DFT results

PBEsol run on orthorhombic ScInO3 (space group Pmn2_1) finished: mean electronic dielectric constant ε_∞ = 5.645, orientationally averaged refractive index in the long-wavelength limit = 2.376
AFQMC run on trigonal AlSiO3 (space group P-31m) finished: E_coh = 6.151 eV/atom
PBEsol run on SrCa2P2 (space group P-3m1) finished: lowest ω_opt(Γ) (< 0 if imaginary) = 109.1 cm^-1, mean electronic dielectric constant ε_∞ = 6.934, direction-averaged lattice contribution to the thermal conductivity at room temperature = 3.829 W/m-K, in-plane (⊥ c) lattice thermal conductivity at room temperature = 3.966 W/m-K, κ_L,c(300 K) = 3.555 W/m-K, directionally averaged lattice thermal conductivity at room temperature without isotope scattering = 3.845 W/m-K
PET-OMat-S+D3(BJ) (machine-learned potential) run on stannite-type Cu2CdGeTe4, with the lattice vectors of Cu2ZnGeTe4 (remark: without LO-TO splitting) finished: highest-frequency Γ mode without LO–TO splitting = 246 cm^-1
PBEsol run on Rh2PdAl (space group I4/mmm), on the lattice of Rh2PdSn finished: density of states N(E) averaged over approximately E_F ± 0.2 eV = 1.382 states/eV per atom, average band velocity magnitude at E_F = 2.062 10⁵ m/s, unscreened plasma energy averaged over polarisation directions = 3.652 eV, Drude ħω_p (ab-plane component) = 3.700 eV, intraband plasma energy for polarisation parallel to the c axis = 3.552 eV, ⟨ρλ⟩ (orientational average) = 10.12 10⁻¹⁶ Ω m²
PBEsol run on L12 PtPd3 (remark: without LO-TO splitting) finished: highest-frequency Γ mode without LO–TO splitting = 226 cm^-1
rVV10 run on Ga2Se2Te (space group R-3m), +1% biaxial strain in the (0001) plane, other dimensions held finished: lowest ω_opt(Γ) (< 0 if imaginary) = -53.25 cm^-1
HSE06 run on orthorhombic V2AlZn5 (space group C222) finished: V/N = 15.1 Å3/atom
r2SCAN run on monoclinic GaAl3As3Sb (space group Cm), under biaxial strain of -1% in the (100) plane finished: V/N = 24.0 Å3/atom
HSE06 run on AuAlSnS4 (space group I-4), on the lattice of AgAlSnS4 finished: theoretical smallest direct gap = 2.161 eV
MACE-MPA-0 (machine-learned potential) run on hexagonal ScRh3 (space group P6_3/mmc) (remark: without LO-TO splitting) finished: highest-frequency Γ mode without LO–TO splitting = 209 cm^-1
PBEsol run on rhombohedral In2CoNiSb2 (space group R3m), under biaxial strain of -0.5% in the (10-10) plane (remark: without LO-TO splitting) finished: highest-frequency Γ mode without LO–TO splitting = 202 cm^-1
PBEsol run on tetragonal ordered CdS0.2Te0.8 (space group I-4m2) finished: formation enthalpy = -0.40 eV/atom
PET-OMAD-S (machine-learned potential) run on rhombohedral LaPt2Sn (space group R-3m) finished: lowest ω_opt(Γ) (< 0 if imaginary) = 56.05 cm^-1
vdW-DF3-opt1 run on tetragonal Ba6ZrSe6S2 (space group I4/mmm) finished: V/N = 34.9 Å3/atom
PBEsol run on monoclinic InMoO4F (space group C2/m), +1.5% strain applied along the [001] axis finished: total energy per atom referenced to zero strain = 0.104 meV atom⁻¹, stress along the uniaxial loading direction (positive for tension) = 0.152 GPa
HSE06+D3(BJ) run on orthorhombic As2Se3 (space group Pnma) finished: theoretical smallest direct gap = 1.112 eV; vs measured: As2Se3 (phase not stated): smallest direct gap 2.0 eV (single crystal, 300 K, optical absorption)
revPBE0 run on monoclinic CdZn3S3Te (space group Cm) (remark: without LO-TO splitting) finished: highest-frequency Γ mode without LO–TO splitting = 297 cm^-1
r2SCAN+D4 run on monoclinic BiAlO3 (space group Cm) finished: V/N = 11.7 Å3/atom
r2SCAN+rVV10 run on trigonal Zr2Sn3S4Se6 (space group P3m1) finished: V/N = 24.8 Å3/atom
PBEsol run on corundum-type In2O3, under biaxial strain of -1.5% in the (11-20) plane finished: V/N = 12.5 Å3/atom; vs measured: unstrained In2O3 (R-3c): volume 12.61 Å³/atom (diffraction)
GFN1-xTB (tight binding) run on cubic B4As3P (space group P-43m) finished: empirically estimated Vickers hardness = 19.60 GPa, longitudinal sound velocity v_l (polycrystalline) = 8.246 km s⁻¹, transverse acoustic velocity v_T in polycrystalline form = 5.176 km s⁻¹, Debye temperature from elastic constants = 725.2 K
PBEsol run on tetragonal Rb3AuCl2 (space group I4/mmm) finished: elastic constant C13 = 4.36 GPa, elastic constant C33 = 34.49 GPa, elastic constant C44 = 4.21 GPa, ν_VRH = 0.288, longitudinal sound velocity v_l (polycrystalline) = 2.455 km s⁻¹, transverse acoustic velocity v_T in polycrystalline form = 1.338 km s⁻¹
LDA run on β-NbH finished: formation enthalpy = -0.43 eV/atom
r2SCAN run on rhombohedral ordered In0.2Ga0.8Sb (space group R3m), (0001) biaxial strain, ε_∥ = +2.4%, ε_⊥ = 0 (remark: doubtful: the gap is so narrow that the bands may be crossed or inverted) finished: theoretical smallest direct gap = 0.069 eV
PET-MAD-S 1.6+D3(BJ) (machine-learned potential) run on 3R-GaSe finished: lowest ω_opt(Γ) (< 0 if imaginary) = 57.95 cm^-1
PBEsol run on monoclinic MgRuSn2O6 (space group C2/m) finished: magnetization M = 0.06 μB per atom
r2SCAN+D3(BJ)-ATM+SOC run on rhombohedral W4Ti3 (space group R3m) finished: V/N = 15.9 Å3/atom
r2SCAN run on CsLiSnBr4Cl2 (space group C2), -3% biaxial strain in the (001) plane finished: lowest ω_opt(Γ) (< 0 if imaginary) = 28.43 cm^-1
r2SCAN run on ZrB (space group Cmcm) finished: transverse acoustic velocity v_T in polycrystalline form = 4.578 km s⁻¹, Debye temperature from elastic constants = 630.9 K
PBEsol run on hexagonal Ru3Zn (space group P-6m2), under biaxial strain of +1% in the (10-10) plane finished: density of states N(E) averaged over approximately E_F ± 0.2 eV = 0.585 states/eV per atom, average band velocity magnitude at E_F = 4.961 10⁵ m/s, total energy per atom referenced to zero strain = 4.396 meV atom⁻¹, direction-averaged in-plane stress σ_ip (positive for tension) = 5.109 GPa
HSE06 run on TiTaNi2Si2 (space group Amm2) finished: theoretical bandgap = 0.00 eV